Simulation summary

At the r2SCAN+D3(BJ) level, C24H16S2 (P2_1/c) (at p = 2 GPa) shows a calculated bandgap energy of 1.7 eV.

At the DFT-HSE06 level, GdLiS2 (R-3m) (at the lattice parameters of GdInS2) shows a calculated bandgap energy of 2.8 eV.

At the DFT-PBEsol level, ZrNbW4Cr2N4 (I4mm) (uniaxially strained by +2.4% along [001], zero transverse strain) shows a calculated bandgap energy of 0.0 eV.

At the DFT-PBEsol level, NaCl-type SnTe shows a calculated bandgap energy of 0.0 eV. In the lab, it shows a band gap of 0.18 eV (rock salt).